cadmium germanium nitride (CdGeN$_2$) (space group I$\bar{4}$2d) | MACE-MPA-0 (machine-learned potential) | stiffness matrix element C44: 95.35 GPa | Poisson's ratio ν$_H$ in the Hill approximation: 0.310 | isotropic aggregate V$_P$: 5.918 km s⁻¹ | v$_t$ (polycrystal): 3.106 km s⁻¹ | Debye temperature from elastic constants: 434.2 K
Bi$_2$PbGa (space group Fm$\bar{3}$m) | LAK | formation energy: 0.3 eV atom⁻¹
Zr$_2$HfGeO$_8$ (space group Cmmm) | MS2 (remark: doubtful: it includes the strain energy of another functional's geometry) | formation energy: -3.1 eV atom⁻¹
ZrP$_2$O$_6$H$_2$ (space group P$\bar{3}$m1) | r2SCAN+D3(BJ) | volume: 12 Å^3/atom [experiment: volume = 12.89 Å³/atom (diffraction)]
SbNS$_2$Cl$_6$ (space group Immm) | HSE06+D3 | volume: 27 Å^3/atom [experiment: volume = 26.22 Å³/atom (diffraction)]
Al$_2$Na$_2$SeS$_3$ (space group C2) | DFT-HSE06 | electron band mass: 0.28 m_0
C$_5$H$_{11}$NO$_2$ (space group P2$_1$/c) | r2SCAN+D3(BJ) (remark: doubtful: two programs disagree under rVV10) | electron band mass: 1.96 m_0
Sc$_2$Y$_3$SiTe$_5$ (space group C2/m), -1.6% isotropic strain within the (010) plane | DFT-HSE06 | theoretical E$_{gap}$: 0.0 eV
Rh$_2$Cu$_2$WNb (space group Imm2) | r2SCAN+rVV10 (remark: doubtful: it includes the strain energy of another functional's geometry) | formation energy: 0.0 eV atom⁻¹
NiTeO (space group P4/nmm) | LDA+SOC | density of states N(E) averaged over approximately E$_F$ ± 0.4 eV: 0.757 states/eV per atom
NbHf$_2$Te$_6$ (space group P$\bar{3}$1m), P$\bar{3}$1m ordering, 67% unlike pairs | DFT-r2SCAN | density of states N(E) averaged over approximately E$_F$ ± 0.4 eV: 0.507 states/eV per atom
Mo$_3$WTa (space group Cm) | MACE-MPA-0 (machine-learned potential) | volume: 16 Å^3/atom
Sn$_2$NbTa$_3$Se$_{12}$ (space group P1) | HSE12s | volume: 27 Å^3/atom
Sn4HgSe5 (space group I4/mmm) | DFT-r2SCAN | formation energy: -0.4 eV atom⁻¹
GaIrCr (space group P3m1) | DFT-HSE06 | v$_t$ (polycrystal): 2.366 km s⁻¹ | Debye temperature from elastic constants: 326.3 K
BaLa5O8 (space group I-4) | SevenNet-0 (machine-learned potential) | volume: 16 Å^3/atom
Cd2Hg2SSe3 (space group P3m1) | DFT-r2SCAN | stiffness matrix element C33: 83.39 GPa | stiffness matrix element C44: 12.02 GPa | Poisson's ratio ν$_H$ in the Hill approximation: 0.376 | isotropic aggregate V$_P$: 3.309 km s⁻¹ | v$_t$ (polycrystal): 1.476 km s⁻¹ | Debye temperature from elastic constants: 162.6 K
CaScIrPt (space group Amm2), on the lattice of CaLaIrPt | PBEsol+SOC | density of states N(E) averaged over approximately E$_F$ ± 0.2 eV: 0.571 states/eV per atom
B7NP6 (space group I-4m2), +3% biaxial strain in the (001) plane, other dimensions held | DFT-PBEsol | reciprocal of the direction-averaged inverse hole effective mass: 0.338 m_0 | E$_{strained}$ − E$_{unstrained}$: 25.30 meV per atom | mean biaxial stress (tension positive): 12.05 GPa
Cu6Si (space group R-3m) | DFT-HSE06 | density of states N(E) averaged over approximately E$_F$ ± 0.2 eV: 0.219 states/eV per atom
HgZn3S4 (space group R3m) | DFT-PBEsol | a-axis length: 3.865 Å | unit-cell parameter c: 38.35 Å | mass per unit volume: 5.272 g/cm^3 | average nearest-neighbour interatomic distance: 2.341 Å
PtSiGe (space group I-4) | TM (remark: doubtful: it includes the strain energy of another functional's geometry) | formation energy: -0.4 eV atom⁻¹
Al$_2$Mg$_3$SiO$_8$ (space group Cm), (010)-plane biaxial strain: +1%, cell clamped out of plane | DFT-PBEsol | electron band mass: 0.35 m_0
AlCo$_4$Ti$_3$ (space group P4/mmm) | DFT (LDA) | density of states N(E) averaged over approximately E$_F$ ± 0.2 eV: 1.047 states/eV per atom | spin polarization near the Fermi level: 7.88 % | maximum spin magnetic moment on a single atom: 0.412 μB
Co$_3$WSi$_5$ (space group I$\bar{4}$m2), +1.6% isotropic strain within the (001) plane | PET-MAD-S 1.6 (machine-learned potential) | volume: 13 Å^3/atom
Cr$_2$Y$_2$C$_3$ (space group C2/m), +2% isotropic strain within the (001) plane | AM05 | theoretical E$_{gap}$: 0.0 eV
magnesium carbodiimide (MgCN$_2$) (space group R$\bar{3}$m), -1% isotropic strain within the (11$\bar{2}$0) plane | M06-SX | theoretical E$_{gap}$: 5.8 eV
C$_2$H$_4$FNS (space group P$\bar{1}$), at p = 1 GPa | CAM-B3LYP | theoretical E$_{gap}$: 7.0 eV
Ga$_2$Ti$_6$P (space group P$\bar{6}$2m) | rSCAN | theoretical E$_{gap}$: 0.0 eV
Zn$_2$Pt$_2$Sm (space group P4/mmm) | DFT (LDA) | magnetic moment: 1.2 μB per atom
SnCaS$_2$ (space group P4/mmm) | DFT-PBEsol | volume: 23 Å^3/atom
PdMn$_2$Zr$_3$ (space group P4/mmm) | LAK (remark: doubtful: the average over energy may be far from the value at the Fermi level itself, and can even change the other way) | density of states N(E) averaged over approximately E$_F$ ± 0.2 eV: 0.293 states/eV per atom